{"formula": "tritin tetroxide", "sg": "P21/c", "case": "under uniaxial strain of +2% in the [001] direction", "lab value": "Sn3O4 (monoclinic, P21/c): highest zone-centre phonon 700 cm⁻¹ (film, 295 K, Raman)", "xc": "DFT (LDA)", "remark": "without LO-TO splitting", "highest zone-center phonon [cm⁻¹]": 692}
{"formula": "YHfZr2", "sg": "P4/mmm", "xc": "DFT-PBEsol", "remark": "without LO-TO splitting", "highest zone-center phonon [cm⁻¹]": 173}
{"formula": "B2 CoGa", "sg": "Pm-3m", "xc": "DFT-HSE06", "remark": "without LO-TO splitting", "highest zone-center phonon [cm⁻¹]": 240}
{"formula": "Mg3Zn2O5", "sg": "C2/m", "case": "(010) plane strained biaxially by -1.5%", "xc": "DFT-PBEsol", "remark": "without LO-TO splitting", "highest zone-center phonon [cm⁻¹]": 564}
{"formula": "NaGaSTe", "sg": "P-3m1", "xc": "HSE06+D3(BJ)", "remark": "without LO-TO splitting", "highest zone-center phonon [cm⁻¹]": 358}
{"formula": "Sc2HfTe4", "sg": "Cmmm", "xc": "SevenNet-0 (machine-learned potential)", "remark": "without LO-TO splitting", "highest zone-center phonon [cm⁻¹]": 202}
{"formula": "AuZn5", "sg": "P-62m", "case": "at 2.5 GPa", "xc": "DFT-r2SCAN", "remark": "without LO-TO splitting", "highest zone-center phonon [cm⁻¹]": 215}
{"formula": "LiHgI3", "sg": "C2/m", "xc": "PET-OMat-S+D3(BJ) (machine-learned potential)", "remark": "without LO-TO splitting", "highest zone-center phonon [cm⁻¹]": 254}
{"formula": "WC-type niobium nitride", "case": "under uniaxial strain of -2% in the [11-20] direction", "xc": "DFT-HSE06", "remark": "without LO-TO splitting", "highest zone-center phonon [cm⁻¹]": 571}
{"formula": "Pb3SnS4", "sg": "R-3m", "case": "+1.2% biaxial strain in the (0001) plane", "xc": "DFT (LDA)", "remark": "without LO-TO splitting", "highest zone-center phonon [cm⁻¹]": 233}
{"formula": "GaCl2I", "sg": "P-1", "xc": "HSE06+D3", "remark": "without LO-TO splitting", "highest zone-center phonon [cm⁻¹]": 422}
{"formula": "InSiTe3", "sg": "P-31m", "case": "(0001) plane strained biaxially by +0.8%", "xc": "HSE06+D3", "remark": "without LO-TO splitting", "highest zone-center phonon [cm⁻¹]": 500}